Calculated properties

With DFT-PBEsol, we obtain for ScTaMn4 [P-6m2] (+0.8% biaxial strain in the (0001) plane) a lattice constant a of 4.810 Å, a lattice constant c of 7.804 Å, a density of 9.464 g/cm³, a mean distance to the nearest neighbour of 2.497 Å, a shortest distance from Sc to its first shell of neighbours of 2.794 Å and a longest distance from Sc to its first shell of neighbours of 2.945 Å. With SevenNet-0 (machine-learned potential), we obtain for an atomically thin sheet of VSe2 (-1% biaxial strain in its plane) a lowest optical phonon at the zone centre (negative if imaginary) of 112.3 cm⁻¹. Calculations on Sr3HfTi2O9 [Cmmm] (+1% biaxial strain in the (001) plane) with DFT-PBEsol yield a computed smallest direct gap of 2.444 eV. Calculations on fcc Au with WC yield an elastic constant C44 of 35.19 GPa, a Poisson's ratio (Hill average) of 0.435, a longitudinal speed of sound in a polycrystal of 3.286 km/s, a transverse speed of sound in a polycrystal of 1.114 km/s and an elastic Debye temperature of 146.3 K. Experimentally, it has a C44 of 42 GPa (cubic, single crystal, 296.5 K), a Poisson's ratio of 0.42, a longitudinal speed of sound of 3.24 km/s (polycrystal, 295 K), a transverse speed of sound of 1200 m/s, or 1.2 km/s (293 K, hard drawn) and a Debye temperature of 162 K (calorimetric, limit T to 0 K). Calculations on Cu3Au-type HfRh3 (-3.6% biaxial strain in the (001) plane, other dimensions held) with DFT (LDA) yield a density of states within about 0.2 eV of the Fermi level of 0.836 states/eV per atom and a mean Fermi velocity of 4.591 10⁵ m/s. With DFT-PBEsol, we obtain for TiMoSeS [P3m1] (+1.5% uniaxial strain along [11-20]) a volume of 15.3 Å³/atom. With AM05, we obtain for Ta3NbWMo3 [Cmm2] a volume of 16.3 Å³/atom. With DFT-PBEsol, we obtain for SnSi2C3 [I-4m2] a formation energy of 0.16 eV/atom. With RPBE, we obtain for Ga6P2AsSb3 [Pmm2] (remark: doubtful: the gap is so narrow that the bands may be inverted) a mean electron effective mass of 0.04 m_e. With DFT-PBE, we obtain for an atomically thin sheet of SnS2 a mean in-plane Young's modulus of the sheet of 66.09 N/m. With DFT-PBEsol, we obtain for ZnSiN2 [R3m] (remark: doubtful) a static dielectric constant of 10.8. Calculations on MgO [P42/mnm] (on the lattice of ZnO) with DFT-PBEsol yield a computed band gap of 3.38 eV. When unstrained MgO (phase not stated) is measured, the band gap is 7.8 eV (bulk value, approximate). Calculations on CdZnSeTe [R3m] (-2.4% biaxial strain in the (10-10) plane) with DFT (LDA) yield a lowest optical phonon at the zone centre (negative if imaginary) of 27.70 cm⁻¹. With DFT (r2SCAN), we obtain for an atomically thin sheet of SbOBr an ionization energy of 6.86 eV. Calculations on KAsO2 [R-3m] with RPBE yield a mean electron effective mass of 0.36 m_e. With PW91, we obtain for Ru3CoAl6 [P3m1] a density of states within about 0.2 eV of the Fermi level of 0.503 states/eV per atom.